Calculated properties

[HSE06] SrAg2F6 in Cmcm: sizes of the largest moments within atomic spheres (Ag) = 0.59 μB, sizes of the largest moments within atomic spheres (F) = 0.14 μB
[HSE06] Pa(HPO3)2 in P-3m1: sizes of the largest moments within atomic spheres (Pa) = 0.81 μB
[HSE06] Na2NiMnO4 in P2/m: sizes of the largest moments within atomic spheres (Mn) = 2.70 μB, sizes of the largest moments within atomic spheres (Ni) = 1.68 μB
[HSE06] stoiberite (Cu5V2O10): sizes of the largest moments within atomic spheres (Cu) = 0.74 μB, sizes of the largest moments within atomic spheres (O) = 0.17 μB
[HSE06] RbCu2P2S6 in P-1: sizes of the largest moments within atomic spheres (Cu) = 0.23 μB
[HSE06] Fe2GaO4 in C2/c: sizes of the largest moments within atomic spheres (Fe) = 4.03 μB, sizes of the largest moments within atomic spheres (O) = 0.20 μB
[HSE06] AgCu2RuF8 in P-1: sizes of the largest moments within atomic spheres (Cu) = 0.81 μB, sizes of the largest moments within atomic spheres (Ru) = 0.68 μB
[HSE06] RbFeMo2O8 in P-3m1: sizes of the largest moments within atomic spheres (Fe) = 4.09 μB [experiment: RbFeMo2O8 (P-3): ordered moment = 3.9 μB (for Fe, 2 K, neutron diffraction)]
[HSE06] Nd4Ni3O10 in P21/c (remark: 4f moments left out): sizes of the largest moments within atomic spheres (Ni) = 1.42 μB
[HSE06] Li3MnRhO6 in C2: sizes of the largest moments within atomic spheres (Mn) = 2.65 μB, sizes of the largest moments within atomic spheres (Rh) = 0.96 μB, sizes of the largest moments within atomic spheres (O) = 0.19 μB
[HSE06] Ra2CdReO6 in Fm-3m: sizes of the largest moments within atomic spheres (Re) = 0.45 μB
[HSE06] Li3V(PO4)2 in P-1: sizes of the largest moments within atomic spheres (V) = 1.55 μB
[HSE06] Mo3(PO4)4 in P21/c: sizes of the largest moments within atomic spheres (Mo) = 1.11 μB
[HSE06] YNi2SbO6 in R3: sizes of the largest moments within atomic spheres (Ni) = 1.70 μB
[HSE06] In2CrF6 in P-1: sizes of the largest moments within atomic spheres (Cr) = 3.13 μB
[HSE06] AgRuO4 in P-1: sizes of the largest moments within atomic spheres (Ru) = 0.70 μB, sizes of the largest moments within atomic spheres (O) = 0.23 μB